Experimentally, unstrained KSrCO3F (P-6m2) has an optical gap of 6.36 eV (single crystal, UV transmission cut-off wavelength). At the GW (G0W0@PBE) level, KSrCO3F in #187 (-3% biaxial strain in the (0001) plane) shows a theoretical smallest valence-to-conduction band gap at the same k-point of 6.813 eV.
At the OFR2 level, Pd2AuZn3 in #123 (at 5 GPa) shows a density of states within about 0.2 eV of the Fermi energy of 0.265 states/eV per atom.
According to PBEsol, MgZnSn2Se3Te in #8 has an electron band mass of 0.21 m_0.
According to HSE06, Au2AgNiIn2 in #5 (+3% biaxial strain in the (010) plane) (remark: doubtful: it relaxed to a cell whose proportions differ from the given one's by over 8%) has a density of states within about 0.2 eV of the Fermi energy of 0.267 states/eV per atom, a strain energy E_s of -2.452 meV per atom and an average in-plane stress (tensile positive) of -7.210 GPa.
At the r2SCAN level, K2PtCl6-type K2RuBr6 shows an average volume per atom of 30.6 Å³/atom.
At the r2SCAN level, Pd2In3 in P-3m1 (-2.4% biaxial strain in the (0001) plane, other dimensions held) shows a density of states within about 0.2 eV of the Fermi energy of 0.257 states/eV per atom.
According to PBEsol+DMFT, NiCoS2 in #115 (+1% uniaxial strain along [100]) has a maximum PM-phase persistent d-shell moment of 0.517 μB, a max. instantaneous d moment of 1.616 μB and a quasiparticle mass renormalization of 1.530.
At the PBEsol level, SbLaO3 in #160 shows a theoretical VBM–CBM gap of 3.47 eV.